Simulation summary

Calculations on copper indium oxide (R3m, #160) (fixed CuGaO₂ cell) with WC yield a calculated bandgap energy of 0.0 eV.
With DFT (LDA), we obtain for TiSn₃S₄Se₄ (C2/m, #12) (+2% (010) biaxial strain) a calculated bandgap energy of 0.0 eV.
With DFT (PBEsol), we obtain for Ba₂SrZr₂SnO₉ (P3m1, #156) a calculated bandgap energy of 3.8 eV.
With HSE06@PBE, we obtain for montroydite (mercury monoxide) (Pnma, #62) a calculated bandgap energy of 2.2 eV. Experimentally, HgO (Pnma) has a band gap of 1.9 eV (powder).